[DD-RSH-CAM with spin-orbit coupling] monoclinic Sn(SeO4)2 (space group C2/c): theoretical band gap = 6.7 eV
[r²SCAN] monoclinic Hg4In5Te (space group C2/m): theoretical band gap = 0.0 eV
[G0W0 with spin-orbit coupling] orthorhombic Y2Te3 (space group Fddd): theoretical band gap = 1.5 eV
[r²SCAN] rhombohedral AgCrSe2 (space group R3m): theoretical band gap = 0.8 eV; vs lab value: band gap = 0.5 eV (ordered layered phase, single crystal, optical conductivity from reflectivity)
[HSE06] orthorhombic SrO2 (space group Immm): theoretical band gap = 4.2 eV
[r²SCAN] hexagonal YFeAl (space group P-62m): theoretical band gap = 0.0 eV
[HSE06] Cu2CdIn2Se5 (space group C2221): theoretical band gap = 0.9 eV
[HSE06] corundum-type In2O3 (space group R-3c): theoretical band gap = 2.8 eV; vs lab value: optical gap = 3.7 eV (corundum (α))
[HSE06] monoclinic CaMg2Ga2N4 (space group Cm): theoretical band gap = 2.9 eV
[HSE06] trigonal K3BiAs6Se12 (space group P-3): theoretical band gap = 2.1 eV
[HSE06] monoclinic Ca2Ge2As3P (space group C2): theoretical band gap = 1.2 eV
[r²SCANh] zeta-Nb2O5: theoretical band gap = 3.9 eV; vs lab value: Nb2O5 (phase not stated): band gap = 3.4 eV (approximate)
[r²SCAN+rVV10] orthorhombic Ag2SnTe2Se (space group Cmc21): theoretical band gap = 0.2 eV
[r²SCAN+rVV10] orthorhombic BaCaZnP2 (space group Cmc21): theoretical band gap = 0.8 eV
[HSE06] rhombohedral PbTi(BO3)2 (space group R-3): theoretical band gap = 4.1 eV
[HSE06] orthorhombic CsYZnTe3 (space group Cmcm): theoretical band gap = 2.2 eV
[HSE06] orthorhombic BaLaAlO4 (space group P212121): theoretical band gap = 6.1 eV
[r²SCAN+rVV10] hexagonal Sc4SiTe3 (space group P63/mmc): theoretical band gap = 0.0 eV
[HSEsol] tetragonal Ag2CuPTe4 (space group I-4): theoretical band gap = 0.6 eV
[an optimally tuned hybrid with spin-orbit coupling] tetragonal Ag2ZnSiTe4 (space group I-4): theoretical band gap = 1.6 eV
[HSEsol] orthorhombic CsEr2Ag3Te5 (space group Cmcm) (remark: 4f levels left out): theoretical band gap = 1.6 eV
[DD-r²SCANH] FeSi2 (space group Cmce): theoretical band gap = 1.2 eV; vs lab value: band gap = 0.85 eV (β, direct)
[r²SCAN] orthorhombic Au2ZnAl2 (space group Pmmn): theoretical band gap = 0.0 eV
[HSE06+D3] B1 CdS: theoretical band gap = 1.2 eV; vs lab value: CdS (hexagonal (greenockite)): band gap = 2.42 eV (direct)